[AM05] Sc3AlO6 in R-3: hole mass (harmonic mean over directions) = 1.991 m_e
[DFT-r2SCAN] InNi₃ in Pm3̄m, #221, under uniaxial strain of +2% in the [110] direction, other dimensions fixed: density of states within about 0.2 eV of the Fermi level = 0.698 states/eV per atom, mean Fermi velocity = 2.915 10⁵ m/s, spin polarisation near the Fermi level = -63.56 %, largest spin moment on one atom = 0.367 μB, energy relative to the unstrained cell = 4.441 meV/atom, uniaxial stress, positive in tension = 5.414 GPa
[SOGGA] cubic aluminum nitride in F4̄3m, #216, +1.5% [111] uniaxial strain: volume = 10.6 Å³/atom [observed: unstrained AlN (P63mc): volume = 10.43 Å³/atom (diffraction)]
[WC] GeSi₄Sn in I4̄m2, #119: formation energy = 0.09 eV/atom
[WC] GeSi₃ in P3m1, #156, biaxially strained by +1.2% in the (0001) plane: energy relative to the unstrained cell = 3.873 meV/atom, mean in-plane stress, positive in tension = 2.472 GPa
[rVV10] 2H-niobium diselenide in P6₃/mmc, #194 (remark: without LO-TO splitting): highest zone-center phonon = 281 cm-1
[r2SCAN+rVV10] Ca3Al4Zn2 in P-62m: theoretical band gap = 0.00 eV
[HISS] CHfNTa in Pmma, #51, in the unit cell of HfZrCN: theoretical band gap = 0.00 eV
[DFT (LDA)] Al₄GaN₂Sb₃ in I4̄m2, #119: density of states within about 0.2 eV of the Fermi level = 0.390 states/eV per atom
[rVV10] BiITe in P3m1, #156: lowest optical phonon at the zone centre (negative if imaginary) = 58.71 cm⁻¹, mean lattice thermal conductivity at 300 K = 2.050 W/(m K), lattice thermal conductivity across the c axis at 300 K = 2.621 W/(m K), lattice thermal conductivity along the c axis at 300 K = 0.909 W/(m K), mean lattice thermal conductivity at 300 K with a single isotope of each element = 2.063 W/(m K) [observed: thermal conductivity = 1 W/(m K) (polycrystal, 300 K, less the electrons' part, laser flash with Dulong-Petit heat capacity), thermal conductivity = 0.86 W/(m K) (in the basal plane, 295 K, less the electrons' part)]
[PET-OMAD-S (machine-learned potential)] Ba₃GeN in Pm3̄m, #221: shear modulus (Hill average) = 16.76 GPa, Young's modulus (Hill average) = 43.18 GPa, elastic constant C11 = 54.05 GPa, elastic constant C12 = 24.02 GPa, elastic constant C44 = 18.03 GPa, Poisson's ratio (Hill average) = 0.288
[DFT-HSE06] distrontium cuprate in Immm, #71, -1% [001] uniaxial strain: volume = 14.4 Å³/atom [observed: unstrained Sr2CuO3 (Immm): volume = 14.54 Å³/atom (diffraction)]
[DD-r2SCANH] Li4OCl2 in I4/mmm: theoretical smallest direct gap = 9.126 eV
[r2SCAN+rVV10] Hg₄S₂SeTe in I4̄2m, #121: volume = 28.6 Å³/atom
[DFT-r2SCAN] CuInS₃Sr in Cmcm, #63 (remark: without LO-TO splitting): highest zone-center phonon = 286 cm-1
[DFT (LDA)] CdO₃Zn₂ in P6₃mc, #186: theoretical band gap = 0.17 eV
[DFT-HSE06] CaCuLaZn in P3m1, #156: formation energy = -0.11 eV/atom
[r2SCAN+SOC] SrScPt2Zn in I-4m2: density of states within about 0.2 eV of the Fermi level = 0.496 states/eV per atom
[DFT-r2SCAN] BaPd2 in P6/mmm: lowest optical phonon at the zone centre (negative if imaginary) = 69.15 cm⁻¹
[DFT-HSE06] AuPd₂Sc₃ in P4/mmm, #123, in the unit cell of Sc₃Pd₂Cu: theoretical band gap = 0.00 eV
[DFT-HSE06] CsZnBiF6 in P312, -1% biaxial strain in the (10-10) plane: theoretical band gap = 5.89 eV
[DFT-r2SCAN] Co₃Si in P6₃/mmc, #194, biaxially strained by +1% in the (101̄0) plane: lattice constant c = 3.948 Å, density = 8.290 g/cm³, mean distance to the nearest neighbour = 2.427 Å, shortest distance from Co to its first shell of neighbours = 2.426 Å, longest distance from Co to its first shell of neighbours = 2.472 Å, strain normal to the (10-10) plane = -0.677 % [observed: unstrained Co3Si (P63/mmc): a = 4.98, c = 4.07 Å (powder)]
[DFT-r2SCAN] Br₃GaRb in C2/m, #12: mean electronic relative permittivity = 2.867, long-wavelength refractive index (mean over directions) = 1.693
[DFT-PBEsol] AuGeIn₂Sr in I4mm, #107, -0.5% [110] uniaxial strain: lowest optical phonon at the zone centre (negative if imaginary) = 52.78 cm⁻¹